When VCuAuAgTe₄ (P222) is calculated with PET-MAD-S 1.6 (machine-learned potential), the volume is 29.6 Å³/atom.
When CuCaTeF (P4/nmm) is calculated with PET-MAD-S 1.6 (machine-learned potential), the volume is 19.0 Å³/atom.
When RbInF2Cl2 (P4/mmm) is calculated with HSE06, the volume is 24.6 Å³/atom.
We ran HSE06 on ZrSnCl₆ (R-3) (ε = +1.6% along [0001], all other strain components zero) and found that its computed band gap is 3.26 eV.
When GaZnRhIr (F-43m) (+1.5% biaxial strain parallel to (110)) is calculated with MACE-MPA-0 (machine-learned potential), the lowest optical phonon at the zone centre (negative if imaginary) is 144.4 cm⁻¹.
We ran r²SCAN on Ga2O3 (Pbcn) and found that its formation energy is -2.01 eV/atom. Measurements on Ga2O3 (C2/m) find a formation enthalpy of -1089 kJ/mol, or -2.257 eV/atom (298.15 K).
When cubic barium chloride (Fm-3m) is calculated with r²SCAN, the highest zone-centre vibration of the computed cell is 191.4 cm⁻¹.
We ran r²SCAN on PdCsBr₃ (C2/m) (+1.5% biaxial strain parallel to (100)) and found that its lowest optical phonon at the zone centre (negative if imaginary) is 23.24 cm⁻¹, its mean electronic relative permittivity is 3.468 and its long-wavelength refractive index (mean over directions) is 1.862.
When ZnCu₃ (Pmm2) is calculated with r²SCAN, the computed band gap is 0.00 eV.
When Ga₄CO₄ (I-4) is calculated with r²SCAN, the lattice constant a is 7.071 Å, the lattice constant c is 4.647 Å, the density is 5.073 g/cm³ and the mean distance to the nearest neighbour is 1.884 Å.
We ran GGA-PBEsol on PdWHf₂ (P4/mmm) (ε = +4.5% along [110], all other strain components zero) and found that its density of states within about 0.2 eV of the Fermi level is 0.735 states/eV per atom, its mean Fermi velocity is 4.024 10⁵ m/s, its energy relative to the unstrained cell is 29.39 meV/atom and its uniaxial stress, positive in tension is 10.92 GPa.
We ran MS-PBEl on BiCuAg (I4mm) and found that its formation energy is 0.20 eV/atom.
We ran HLE16 on Na2Ga2OSe3 (C2) and found that its mean electronic relative permittivity is 4.030 and its long-wavelength refractive index (mean over directions) is 2.007.
When Zn₃SSe₂ (Cmc2₁) is calculated with LDA, the computed smallest direct gap is 1.464 eV.
When SrZnO₂ (strontium zinc oxide) (Cmcm) (keeping the BaZnO₂ lattice) is calculated with r2SCANh, the computed smallest direct gap is 2.975 eV. As measured, SrZnO2 (Pnma) has a band gap of 3.95 eV (nanostructure, optical absorption edge).
When PdMoTi₂ (P4/mmm) is calculated with EAM (force field), the shear modulus (Hill average) is 56.43 GPa, the Young's modulus (Hill average) is 151.2 GPa, the elastic constant C11 is 209.0 GPa, the elastic constant C12 is 130.9 GPa, the elastic constant C13 is 141.5 GPa and the elastic constant C33 is 177.4 GPa.